First-principles data

[PET-OMat-S+D3(BJ) (machine-learned potential)] LiNbO3-type zinc metagermanate, -1% biaxial strain in the (10-10) plane: V/N = 10 Å³/atom
[PBEsol] CeYLu2O6 (space group R32): heat of formation = -3.5 eV per atom
[PBEsol] Pb3Si (space group P-4m2): mean density of states in a window of roughly ±0.2 eV centred on EF = 0.274 states/eV per atom, average Fermi velocity = 6.102 10⁵ m/s
[GW (G₀W₀@PBEsol)] ordered In0.75Ga0.25Se0.75S0.25 (space group P3m1): theoretical smallest direct gap = 1.073 eV
[r²SCAN+rVV10] BiGe2SbTe5 (space group P3m1): theoretical energy gap = 0.5 eV
[rev-vdW-DF2] ScBN2 (space group Cmm2): mean density of states in a window of roughly ±0.2 eV centred on EF = 0.239 states/eV per atom, average Fermi velocity = 3.224 10⁵ m/s
[optB88-vdW] ordered Hf0.5Zr0.5C (space group R-3m): theoretical energy gap = 0.0 eV
[PBEsol] Sc2AlGaSiO8 (space group Cm), -1% biaxial strain in the (010) plane: E_strain = 2.257 meV atom⁻¹, direction-averaged in-plane stress σip (positive for tension) = -3.532 GPa
[PBE] SrHfSb2Te2 (space group P4mm): minimum optical phonon frequency ω_min at the Γ point (imaginary modes negative) = 44.56 cm^-1
[revPBE] Cu2AsF (space group P-4m2): minimum optical phonon frequency ω_min at the Γ point (imaginary modes negative) = 24.54 cm^-1
[r²SCAN+D3(BJ)-ATM] AgScSb2O7 (space group I-4m2), at 2.5 GPa: V/N = 14 Å³/atom
[PBE] CoNiSi4 (space group R-3m) (remark: doubtful: it includes the strain energy of another functional's geometry): heat of formation = -0.4 eV per atom
[GW (G₀W₀@PBE)] sulphur (S) (space group P3_121): theoretical smallest direct gap = 4.419 eV
[PBE] AuCuSnSb (space group P3m1): calculated density = 9.526 g/cm3, average nearest-neighbor distance = 2.730 Å, unit cell dimension a = 4.344 Å, lattice constant c = 5.344 Å, average of the 6 shortest interatomic distances from the Sb site = 2.845 Å
[PBE] ordered Ta0.5Nb0.5MoCo6 (space group P-6m2), +1% biaxial strain in the (0001) plane: mean density of states in a window of roughly ±0.4 eV centred on EF = 0.940 states/eV per atom, spin polarization near the Fermi level = -12.19 %, maximum local spin moment = 0.454 μ_B, E_strain = 3.219 meV atom⁻¹, direction-averaged in-plane stress σip (positive for tension) = 4.641 GPa
[PBEsol] W2MoO9 (space group Cmmm), +1.5% biaxial strain in the (001) plane: unit cell dimension a = 7.518 Å, lattice constant b = 12.99 Å, lattice constant c = 3.796 Å, calculated density = 5.444 g/cm3, average nearest-neighbor distance = 1.911 Å, shortest O nearest-neighbour distance = 1.898 Å
[PBEsol] NbRh (space group P4/mmm): theoretical energy gap = 0.0 eV [experiment: band gap 0 eV (L1_0, a metal, no gap)]
[rev-vdW-DF2] Ge2BiSb3Te8 (space group Pm), -0.75% biaxial strain in the (001) plane: V/N = 31 Å³/atom
[EAM (force field)] ordered W0.4Mo0.6 (space group C2/m), +0.75% uniaxial strain along [100]: E_strain = 1.018 meV atom⁻¹, uniaxial tensile stress (negative in compression) = 2.749 GPa
[PBEsol] NbMoSe2Te2 (space group P-6m2) (remark: doubtful: it includes the strain energy of another functional's geometry): heat of formation = -0.5 eV per atom
[PBE] FeZnPBr (space group Pm), +0.8% biaxial strain in the (100) plane: magnetization M = 0.0 μB/atom
[r2SCAN] ordered In0.2Ga0.8P (space group I-4m2): harmonic average of the effective mass of holes over crystal directions = 0.235 m_e
[HSE06] Ba2TiSnO6 (space group P4/mmm): theoretical smallest direct gap = 3.500 eV
[HSE06@PBE] LiBeAs (space group P4/nmm), +2.25% biaxial strain in the (110) plane: theoretical energy gap = 1.7 eV
[LDA] ordered Ga0.5Al0.5As0.25Sb0.75 (space group R3m): S-wave velocity of the polycrystalline material = 2.676 km s⁻¹, Debye temperature from elastic constants = 296.5 K
[MACE-MPA-0 (machine-learned potential)] Ga4Sb3Bi (space group Pmm2) (remark: without LO-TO splitting): ω_max(Γ) = 197 cm^-1
[PBE+D3(BJ)] tetradymite-type Sb2SeTe2 (space group R-3m), +0.8% biaxial strain in the (0001) plane (remark: without LO-TO splitting): ω_max(Γ) = 177 cm^-1 [experiment: unstrained Sb2SeTe2 (rhombohedral tetradymite-type, R-3m): highest zone-centre phonon 168 cm⁻¹ (300 K, polarised micro-Raman)]
[r2SCAN] ordered Hf0.5Zr0.25Ti0.25Si (space group Pm): mean density of states in a window of roughly ±0.2 eV centred on EF = 0.234 states/eV per atom
[HSE06] CsErSe4 (space group P4/nbm) (remark: not the ground state): maximum local spin moment = 2.999 μ_B
[r2SCAN] Na2KInF6 (space group Fm-3m): heat of formation = -2.7 eV per atom
[PBEsol] ordered InSbS1.5TeSe0.5, 2D form (remark: doubtful): E_vac − E_VBM = 5.0 eV
[PBEsol] CsCl-type PdIn, -1% uniaxial strain along [110]: V/N = 17 Å³/atom